formula; symmetry; case; functional; remark; result; lab value
BaN2; C2/c; (010) surface, 4.4 Å film; MACE-MPA-0 (machine-learned potential); -; surface energy 0.39 J/m2; -
rutile (titanium dioxide); -; (0 0 1) slab, film thickness 7.4 Å; HSEsol; -; calculated smallest direct gap 3.117 eV; bulk TiO2 (rutile, P42/mnm): smallest direct gap 3.2 eV
CuZrSiP; P4/nmm; -; PET-OMat-S (machine-learned potential); -; volume 15.3 Å³/atom; -
Ni3Co3P4; Pmm2; -; GGA-PBE; doubtful; density of states within about 0.4 eV of the Fermi level 0.419 states/eV per atom; -
ZnMg5O6; Cm; neutral point defect V_O (site 5 of 6), relative to the pure elements, supercell of 36 atoms; SevenNet-0 (machine-learned potential); -; formation energy 5.97 eV; -
RhAl3; Pm-3m; -; rSCAN; doubtful: it includes the strain energy of another functional's geometry; formation energy -0.53 eV/atom; -
2H-CuGaO2; P63/mmc; neutral Cu-on-Ga antisite, 32-atom cell, from the pure elements; PET-OMat-S (machine-learned potential); -; formation energy 3.13 eV; -
GeSi3C3Sn; Pm; -; r²SCAN; -; "lattice constant a 5.920 Å; lattice constant b 3.369 Å; lattice constant c 11.24 Å; β of the conventional cell 90.04 °"; -
SnSiGe2; P3m1; Bi substituting for Sn, 1 in 9; GGA-PBEsol; -; density of states within about 0.4 eV of the Fermi level 0.146 states/eV per atom; -
Ge (germanium); -; -; CHGNet 0.3.0 (machine-learned potential); -; volume 23.9 Å³/atom; volume 22.64 Å³/atom (298 K, diffraction)
MoNbB4; P6/mmm; point defect W_Nb, 1 of 4 replaced; WC; -; density of states within about 0.4 eV of the Fermi level 0.410 states/eV per atom; -
WZ indium phosphide; -; (10-10) slab, film thickness 10.7 Å; HSE06@PBE; -; ionization potential 5.49 eV; InP (F-43m): ionisation energy 5.7 eV (photoemission threshold)
Al2InP3; P3m1; (11-20) slab, film thickness 8.0 Å; WC; doubtful: it includes the strain energy of another functional's geometry; surface energy 0.82 J/m2; -
roquesite (copper indium sulfide); -; (1 1 0) slab, film thickness 3.9 Å; revPBE; -; surface energy 0.29 J/m2; -
AuLi3; Fm-3m; (1 1 0) slab, film thickness 8.8 Å; MACE-MPA-0 (machine-learned potential); -; surface energy 0.51 J/m2; -
t-hafnia; -; point defect F_O, doped with 25% fluorine and biaxially strained by -3% in the (001) plane; GGA-PBEsol; doubtful; lattice constant c 5.326 Å; -
WMo3N4; P-3m1; B substituting for N (next to 3 Mo and 3 W), 1 in 16; GGA-PBEsol; -; density of states within about 0.4 eV of the Fermi level 0.371 states/eV per atom; -
tetragonal zirconium dihydride; -; -; optB86b-vdW; -; density of states within about 0.4 eV of the Fermi level 0.248 states/eV per atom; -
Ir6Ru; C2/m; neutral point defect V_Ir (next to 10 Ir and 2 Ru), supercell of 28 atoms, under ruthenium-rich conditions; GGA-PBEsol; -; formation energy 2.15 eV; -
SnPbSe2; P4/nmm; (1 0 0) slab, film thickness 8.7 Å; PBE0@PBE; -; electron affinity 3.17 eV; -
MnP-type cobalt monophosphide; -; (0 0 1) slab, film thickness 8.2 Å; revPBE; -; density of states within about 0.2 eV of the Fermi level 0.355 states/eV per atom; -
CoCd3Se4; Amm2; -; RPBE; -; largest spin moment on one atom 2.267 μB; -
MoTiTe4; P-6m2; point defect Bi_Mo, 1 of 4 replaced; rev-vdW-DF2; -; "lattice constant a 3.734 Å; lattice constant c 13.57 Å; mean distance from the doped site to its 6 nearest neighbours 3.032 Å; change in volume per atom 4.673 %"; -
β-cristobalite SiO2; I-42d; (110) surface, 8.8 Å film; PET-OMat-S (machine-learned potential); -; surface energy 1.89 J/m2; SiO2 (phase not stated): mean surface energy 0.2577 J/m² (powder, filler surface in air, sum of dispersion and polar components, gravimetric wetting measurement)
Sc3In2GaN6; R3; -; r²SCAN+D3(BJ); -; "mean electronic relative permittivity 6.258; long-wavelength refractive index (mean over directions) 2.502"; -
GaAl3In4Sb8; I-4m2; -; PET-MAD-S 1.6+D3(BJ) (machine-learned potential); -; "longitudinal speed of sound in a polycrystal 3.862 km/s; transverse speed of sound in a polycrystal 2.091 km/s; elastic Debye temperature 219.8 K"; -
TiSnO4; -; (010) film, about 10 Å thick ({110} on the underlying tetragonal axes); GGA-PBE; -; ionization potential 7.11 eV; -
BiLi; P4/mmm; (1 1 0) slab, film thickness 11.8 Å; WC; doubtful; density of states within about 0.2 eV of the Fermi level 0.346 states/eV per atom; -
SnZrHf2S8; P2/m; point defect Ti_Hf (site 2 of 2), 1 of 4 replaced; PBE+D3(BJ); -; "lattice constant a 6.255 Å; lattice constant b 3.596 Å; lattice constant c 11.47 Å; mean distance from the doped site to its 6 nearest neighbours 2.462 Å; change in volume per atom -2.051 %"; -
Sn2Si3C2Ge3; R3m; (11-20) slab, film thickness 5.6 Å; r²SCAN; -; calculated band gap 0.00 eV; -
Ga2InScN4; Pm; -; RPBE; doubtful: it includes the strain energy of another functional's geometry; formation energy -0.45 eV/atom; -
BiF5; I4/m; Mo substituting for Bi, 1 in 4; PBE+D3(BJ); -; "calculated widest gap near the Fermi level 1.234 eV; calculated gap between filled and empty levels 0.000 eV"; -